Simulation summary

compound; space group; functional; volume [Å³/atom]; expt.
V3Mo3Si2; R32, rhombohedral; HSE06; 13; -
Li2SrPH; Cmcm, orthorhombic; r2SCAN; 16; -
perovskite lanthanum indate; -; MACE-MPA-0 (machine-learned potential); 14; volume 13.97 Å³/atom (295 K, diffraction)
Sc2GaAlAs4; Amm2, orthorhombic; LDA; 25; -
NpO2F2; R-3m; r2SCAN+rVV10; 15; -
Al2Si2TeSe; P2/m, monoclinic; rev-vdW-DF2; 25; -
Co4PtNi; P6/mmm, hexagonal; PBEsol; 11; -
Y3Sc3RhSi2; P-62m, hexagonal; PBEsol; 22; -
PbCd2SeTe2; Cm, monoclinic; HSE06; 37; -
TaRhCu4; F-43m, cubic; HSE06; 13; -
Ti6Sn2Pt; P-62m, hexagonal; HSE06; 18; -
Li3BrI2; Imm2, orthorhombic; PBEsol; 29; -
Ca3Ag3AsP2; P-6, hexagonal; LDA; 19; -
Al2InGa3As2Sb4; C2, monoclinic; r2SCAN; 23; -
Hg4Sn2SiGeAs8; Amm2; PBEsol; 26; -
HfIrCoGa; F-43m; PBEsol; 14; -